DFT results

At the DFT (r2SCAN) level, the (11-20) facet of Si₂CGe in No. 156 (d_slab = 6.9 Å) shows a computed bandgap of 0.35 eV.
According to PBE+D3, the (10-11) facet of hexagonal diamond (C) (4.8 Å film with H-terminated surfaces) (remark: doubtful: it includes the strain energy of another functional's geometry) has a γ (relative to bulk and molecular H₂) of -0.894 J m-2.
According to DFT (PBE), a nanosheet of Ga₃SeS₂ has a mixing enthalpy ΔH_mix with respect to GaSe and GaS in the same 2D structure of 3.142 meV per atom.
At the DFT (PBEsol) level, the (001) facet of BiAsO₄ in No. 88 (d_slab = 8.7 Å) shows an electron affinity χ of 4.61 eV.
At the DFT (PBE) level, bcc Fe shows an average volume per atom of 11.3 Å3/atom. Experimentally, it has a volume of 11.76 Å³/atom (298 K, diffraction).
According to DFT (PBEsol), the (11-20) facet of δ-WN (d_slab = 8.5 Å) has a workfunction of 4.54 eV. Experimentally, WN (phase not stated) has a work function of 5 eV (capacitor top electrode material).
At the AM05 level, neutral Va_La in LaRh₃B₂ in No. 191 (36-atom cell, μi = μi(pure element)) (remark: doubtful: it includes the strain energy of another functional's geometry) shows a formation enthalpy of 3.31 eV.
At the optB88-vdW level, the (110) facet of FePt₂Ni in No. 47 (d_slab = 8.6 Å) shows a workfunction of 5.19 eV.
According to HSE06@PBE, YIn2GaN4 in Cm has a computed bandgap of 1.40 eV.
According to DFT (PBEsol), K₂TiWO₆ in No. 38 (remark: doubtful: the average over energy may be far from the value at the Fermi level itself, and can even change the other way) has a near-Fermi-level density of states (DOS, window half-width ≈ 0.4 eV) of 0.043 states/eV per atom.
At the DFT (PBE) level, Nb substituting for Zr (site 2 of 4) in Zr8C3N5 in Cmm2 (6.25% Nb) shows a unit-cell parameter a of 6.544 angstrom, a lattice parameter b of 9.248 angstrom, a length of lattice vector c of 6.547 angstrom, a mean distance between the dopant and its 6 nearest neighbours of 2.288 angstrom and a change in average atomic volume of -0.781 %.
At the DFT (PBE) level, the (010) surface of NbW2MoSi8 in Cmmm (7.9 Å film) shows a workfunction of 4.46 eV.
According to PBE+D3(BJ), the (0001) surface of α-quartz GeO2 in P3221 (9.5 Å film) has an electron affinity χ of 4.97 eV.
At the DFT (PBEsol) level, Cl substituting for S in Pb2STe in R-3m (1 in 7) shows a ΔE_sub of -0.63 eV.
According to DFT (PBE), the (110) surface of diamond cubic Si in Fd-3m (13.6 Å film, hydrogen-capped) has an electron affinity χ of 3.74 eV.
According to DFT (r2SCAN), ordered RbAuI₁.₅Cl₁.₅ in No. 1 has a formation energy of -1.07 eV per atom.